Calculated properties

| Crystal | Space group | Case | Method | Cell volume per atom [Å³/atom] | measured |
|---|---|---|---|---|---|
| beta-WB | Cmcm | - | PET-OMat-S (machine-learned potential) | 10.5 | WB (I41/amd): volume = 10.27 Å³/atom (diffraction) |
| trigonal Sn₃Pt₂Se₁₀ | P-3m1 | (0001) plane strained biaxially by -1% | rev-vdW-DF2 | 23.7 | - |
| Rb2K2SnBi2 | R-3m | - | MACE-MPA-0 (machine-learned potential) | 52.0 | - |
| orthorhombic Co₅Ge | Cmmm | - | DFT-PBEsol | 10.7 | - |
| tetragonal Zr₃Au₂In | P4/mmm | -1% strain applied along the [001] axis | PET-MAD-S 1.6 (machine-learned potential) | 20.3 | - |
| La2RhPdB2N2 | P-4m2 | - | DFT-HSE06 | 14.1 | - |
| orthorhombic Pd₅Al | Pmmn | - | DFT-HSE06 | 14.6 | - |
| orthorhombic Ni₂CuTi₅ | Imm2 | - | r²SCAN+rVV10 | 14.1 | - |
| CsLuTe2 | P63/mmc | - | MACE-MPA-0 (machine-learned potential) | 39.0 | - |
| chalcopyrite AgAlS₂ | - | at 3 gigapascals | HSE12 | 20.4 | AgAlS2 (I-42d) at ambient pressure: volume = 20.80 Å³/atom (diffraction) |
| BaScRhO6 | P-31c | -3% biaxial strain in the (0001) plane | DFT-r2SCAN | 15.1 | - |
| trigonal Cd₆S₂SeTe₃ | P3m1 | -1% strain applied along the [0001] axis | SevenNet-l3i5 (machine-learned potential) | 31.6 | - |